Computed values

crystal	symmetry	system	lab value	theory	result
Na$_{2}$CdSnS$_{4}$	No. 82	(100) face, film 16.1 angstroms in thickness	-	sX-LDA	calculated direct band gap 2.452 eV
RbSrCl2Br	P4/mbm	(100) surface, 11.4 Å film	-	sX-LDA	calculated direct band gap 5.077 eV
CdHg$_{2}$ZnS$_{4}$	No. 156	(11-20) face, film 8.1 angstroms in thickness	-	HSEsol	calculated direct band gap 2.191 eV
In$_{3}$Al$_{2}$P$_{4}$As	No. 44	-	-	HSE12	calculated direct band gap 2.229 eV
SrLaAgSe$_{3}$	No. 11	-	-	HISS+SOC	calculated direct band gap 2.308 eV; reciprocal of the direction-averaged inverse hole effective mass 0.511 mₑ
Sn4GeSe10	C2/m	sheet, 2 layers	-	HSE03	calculated direct band gap 0.960 eV
MgAgCl$_{3}$	No. 11	(001) face, film 17.7 angstroms in thickness	-	PBEsol	calculated direct band gap 2.418 eV
In$_{2}$HfCl$_{2}$Br$_{4}$	No. 12	(001) face, film 11.9 angstroms in thickness	-	r2SCAN	calculated direct band gap 3.242 eV
MgSnGe$_{2}$O$_{6}$	No. 146	atomically thin sheet, 2-layer	-	r²SCAN+rVV10	calculated direct band gap 3.663 eV
CaLa$_{2}$ThN$_{4}$	No. 139	(100) face, film 12.8 angstroms in thickness	-	HSE06	calculated direct band gap 1.675 eV
In2TeS4	I4/m	-	-	PBEsol	calculated direct band gap 1.717 eV
Cu$_{2}$Bi$_{2}$O$_{2}$SSe	No. 99	-	BiCuOS0.5Se0.5 (alloy, P4/nmm): band gap 0.89 eV (infrared diffuse reflectance)	PBEsol+D3(BJ)	calculated direct band gap 0.476 eV
Ta2W2O11	R-3m	sheet, 1 layer	-	HSE06+D3(BJ)	calculated direct band gap 4.415 eV
Te$_{2}$SeO$_{7}$	No. 31	-	-	HSE06+D3(BJ)	calculated direct band gap 4.692 eV; reciprocal of the direction-averaged inverse hole effective mass 1.562 mₑ
In$_{3}$GaAl$_{2}$N$_{6}$	No. 5	(100) face, film 14.9 angstroms in thickness	-	HSEsol	calculated direct band gap 2.010 eV
Cd2Zn3S4Se	I-4m2	(100) surface, 3.9 Å film	-	PBEsol	calculated direct band gap 2.217 eV
RbBa$_{2}$TaO$_{5}$	No. 71	(010) face, film 12.9 angstroms in thickness	-	LDA	calculated direct band gap 2.131 eV
Ga3Al2N2P3	Cm	-	-	HSE06	calculated direct band gap 1.295 eV
KNa$_{2}$P	No. 59	(100) face, film 9.8 angstroms in thickness	-	PBEsol	calculated direct band gap 0.447 eV
MgCdSeTe	No. 160	-	-	GW (G0W0 from PBEsol)	calculated direct band gap 1.828 eV
BaInTaO$_{5}$	-	film with its surfaces parallel to the (110) planes, ~11 Å thick, indexed on the ordered crystal's axes	-	WC	calculated direct band gap 2.634 eV
SbAsO$_{3}$	No. 14	atomically thin sheet, 3-layer	-	r²SCAN+D3(BJ)	calculated direct band gap 4.082 eV
Sr3Si2As4	C2/c	(001) surface, 9.3 Å film	-	HSE06	calculated direct band gap 1.738 eV
Ag$_{3}$PSe$_{4}$	No. 31	(100) face, film 15.7 angstroms in thickness	-	HLE17	calculated direct band gap 1.460 eV
HgZn$_{2}$Se$_{2}$Te	No. 156	(11-20) face, film 6.3 angstroms in thickness	-	HSE06	calculated direct band gap 2.128 eV
Bi2Ge2O7	C2/m	(110) surface, 11.3 Å film	-	HSE12	calculated direct band gap 3.825 eV
ZnSeF	No. 5	(100) face, film 13.6 angstroms in thickness	-	HSEsol	calculated direct band gap 2.271 eV
Pb$_{3}$Sn$_{2}$S$_{3}$Se$_{2}$	No. 107	-	-	HSE06	calculated direct band gap 0.455 eV
Mg$_{2}$Si$_{3}$O$_{8}$	No. 12	-	-	HISS	calculated direct band gap 9.054 eV; reciprocal of the direction-averaged inverse hole effective mass 2.575 mₑ
PbHfO3	R-3	(11-20) surface, 11.3 Å film	bulk PbHfO3 (perovskite, Pbam): band gap 3.4 eV (optical measurement)	HSE06	calculated direct band gap 4.501 eV
CsZnBr$_{3}$	No. 12	(001) face, film 11.6 angstroms in thickness	-	HSE06	calculated direct band gap 5.283 eV
MgZn$_{3}$O$_{4}$	No. 139	(100) face, film 6.4 angstroms in thickness	MgZn3O4 (alloy, P63mc): band gap 3.83 eV (film, optical absorption)	HSE06	calculated direct band gap 3.395 eV